Calculated properties

DFT-PBE predicts that cubic LuCdSn (F-43m) has a DOS within ~0.2 eV of EF of 0.658 states/eV per atom and an average electron speed at the Fermi level of 6.098 10⁵ m/s.
revPBE predicts that cubic MoAu7 (Im-3m) has a DOS within ~0.2 eV of EF of 0.418 states/eV per atom, a degree of spin polarisation around EF of 37.52 % and a maximum atom-resolved spin moment of 2.661 Bohr magnetons.
DFT (LDA) gives Mn2PI (P3m1) (remark: not the ground state) a DOS within ~0.2 eV of EF of 1.226 states/eV per atom, an average electron speed at the Fermi level of 1.463 10⁵ m/s, a degree of spin polarisation around EF of -61.66 % and a maximum atom-resolved spin moment of 3.940 Bohr magnetons.
rev-vdW-DF2 predicts that rhombohedral CoPt2NiSi2 (R3m) (at p = 5 GPa) has a DOS within ~0.2 eV of EF of 0.332 states/eV per atom.
CHGNet 0.3.0 (machine-learned potential) predicts that rock-salt titanium(IV) carbide has a B0 of 275 GPa. Measurements on it find a bulk modulus of 242 GPa (NaCl structure, from elastic constants).
PBE+D3(BJ) gives MoReP2Cl2 (Cm) (-4.5% biaxial strain in the (100) plane) an a-axis lattice constant of 12.90 angstrom, a cell parameter along the b axis of 3.009 angstrom, a c of 5.158 angstrom, a ρ of 6.967 g/cm3, an average nearest-neighbor distance of 2.390 angstrom and a shortest Mo nearest-neighbour distance of 2.393 angstrom.
rev-vdW-DF2 predicts that a two-dimensional structure of GeSb2Se4 (isotropic in-plane strain of +3.6%) has a ΔE vs. the undeformed cell of 17.39 meV per atom and a mean in-plane 2D stress (positive = tensile) of 3.777 N/m.
DFT-PBEsol gives cubic LiScAuSn (F-43m) (remark: without LO-TO splitting) a highest-frequency Γ mode without LO–TO splitting of 340 cm^-1.
DFT (LDA) predicts that tetragonal BTaO4 (I4_1/amd) has a volume per atom of 9 A^3/atom. In experiments on BTaO4 (I41/amd), the volume is 8.82 Å³/atom (diffraction).
DFT-PBE predicts that trigonal Hf2W2AlC3 (P-3m1) ((0001) in-plane biaxial strain of -1.5%) has a volume per atom of 13 A^3/atom.
DFT-PBEsol gives cubic Na2NiF6 (Fm-3m) (remark: without LO-TO splitting) a highest-frequency Γ mode without LO–TO splitting of 667 cm^-1.
PBE+U gives tetragonal LiFeNbO4 (P4_322) a magnetization M of 0.0 μB per atom.